First-principles data

| crystal | space group | system | lab value | method | result |
|---|---|---|---|---|---|
| Hg7S3SeTe3 | R3m, no. 160 | - | - | PET-OMat-S (machine-learned potential) | G_Hill 14.22 GPa; Hill Young's modulus EH 38.04 GPa; elastic stiffness constant C11 61.85 GPa; elastic stiffness constant C12 27.28 GPa; elastic stiffness constant C13 25.85 GPa; elastic stiffness constant C33 68.63 GPa |
| monoclinic Cu2GeS3 | Cc | -0.8% uniaxial strain along [001] | unstrained Cu2GeS3 (Cc): band gap = 1.59 eV (exciton photoluminescence) | HISS | calculated bandgap 2.06 eV |